First-principles data

Task: estimate the PET-MAD-S 1.6 (machine-learned potential) result for As2 In4 N1 P1 (P-42m).
Answer: lowest ω_opt(Γ) (< 0 if imaginary) 62.27 1/cm

In experiments on NiAl (Pm-3m), the formation enthalpy is -117.6 kJ/mol (298 K).
Task: estimate the LDA result for intermetallic NiAl (R-3m).
Answer: ΔH_f -0.44 eV per atom

Q: What does PBEsol give for Ba2ZrTiS6 (P-3m1) (-2.4% biaxial strain in the (11-20) plane)?
A: The atomic volume is 22.6 Å³ per atom.

Q: What does PBE give for ScNbO4 (P-4m2)?
A: The atomic volume is 10.8 Å³ per atom.

Task: estimate the HSE06 result for PbSnI4 (R-3m) (+1.5% biaxial strain in the (0001) plane).
Answer: calculated direct band gap 2.523 eV

Q: What does r2SCAN give for Pb2NbSnO6 (lead niobium tin oxide) (P4/mmm)?
A: The electronic DOS in a window of about ±0.2 eV centered on the Fermi energy is 0.378 states/eV per atom.

Q: What does LDA give for Al2 As1 P1 (P-4m2)?
A: The atomic volume is 21.1 Å³ per atom.

Task: estimate the PBEsol result for AlInN2 (aluminum indium nitride) (R3m) (biaxially strained by -1% in the (0001) plane).
Answer: atomic volume 12.7 Å³ per atom

Q: What does PBE give for B32 LiGa?
A: The lowest ω_opt(Γ) (< 0 if imaginary) is 164.1 1/cm.

Task: estimate the revPBE result for Ge1 Mo1 Si7 W3 (Imm2).
Answer: calculated band gap 0.00 eV

Task: estimate the PBEsol result for As1 Mg3 P1 (Cmme).
Answer: longest center-to-vertex distance in the Mg coordination polyhedron 2.678 angstrom

Q: What does mBJ give for Ge1 Si2 (C2/c)?
A: The calculated band gap is 1.07 eV.

Experiment gives VN (Fm-3m) a volume of 8.79 Å³/atom (diffraction).
Q: What does BLYP give for rock-salt VN (Fm-3m)?
A: The atomic volume is 9.1 Å³ per atom.

Task: estimate the PBEsol result for KLaFeTaO6 (F-43m).
Answer: ΔH_f -2.53 eV per atom

Q: What does PBEsol give for IrCo (R-3m) (-1.6% biaxial strain in the (11-20) plane)?
A: The length of lattice vector a is 2.610 angstrom, the length of lattice vector c is 12.22 angstrom, the mass density is 17.14 g/cm³, the avg. NN distance r_NN is 2.527 angstrom, the minimum distance from Co to its nearest neighbors is 2.527 angstrom and the longest center-to-vertex distance in the Co coordination polyhedron is 2.660 angstrom.

Task: estimate the PBEsol result for Ga1 In1 N4 Sc1 Y1 (P2/m) (+1.6% [100] uniaxial strain).
Answer: length of lattice vector a 5.735 angstrom, cell parameter along the b axis 3.195 angstrom, length of lattice vector c 5.670 angstrom, mass density 6.385 g/cm³, avg. NN distance r_NN 2.210 angstrom and minimum distance from In to its nearest neighbors 2.246 angstrom

Task: estimate the PBE+D3(BJ) result for C1 Te2 Ti2 (I4/mmm) (at 6 gigapascals).
Answer: electronic DOS in a window of about ±0.2 eV centered on the Fermi energy 0.692 states/eV per atom

Task: estimate the SevenNet-0 (machine-learned potential) result for YMn2O4 (yttrium manganese oxide) (C2/c) (remark: not the ground state).
Answer: atomic volume 13.4 Å³ per atom

Task: estimate the PET-OMat-S+D3(BJ) (machine-learned potential) result for ZnGaAlO4 (zinc gallium aluminum oxide) (Imma) ((100) plane strained biaxially by +4.5%, remaining dimensions unchanged).
Answer: strain energy per atom 51.43 meV/atom and average in-plane stress (tensile positive) 16.40 GPa

Q: What does PET-OMat-S (machine-learned potential) give for Cs4HfTiCl12 (cesium hafnium titanium chloride) (R-3m)?
A: The bulk modulus K is 8 GPa.

Task: estimate the PBE result for Al2 Ge1 O6 Si1 (P-6m2) (at 3 gigapascals).
Answer: length of lattice vector a 3.166 angstrom, length of lattice vector c 12.07 angstrom, mass density 3.973 g/cm³, avg. NN distance r_NN 1.868 angstrom and mean bond length between the Ge site and its 3 nearest neighbours 1.828 angstrom

Q: What does WC give for HgTe (mercury telluride) (P63/mmc)?
A: The average Fermi velocity is 2.496 10⁵ m/s.

Q: What does PBE give for C2 Si1 Zr1 (P63mc)?
A: The mass density is 4.410 g/cm³, the avg. NN distance r_NN is 1.963 angstrom, the length of lattice vector a is 3.377 angstrom, the length of lattice vector c is 10.93 angstrom and the mean bond length between the Zr site and its 4 nearest neighbours is 2.150 angstrom.

Q: What does r2SCAN give for rock-salt YSb (Fm-3m) (keeping the YBi lattice) (remark: without LO-TO splitting)?
A: The ω_max(Γ) is 142 1/cm.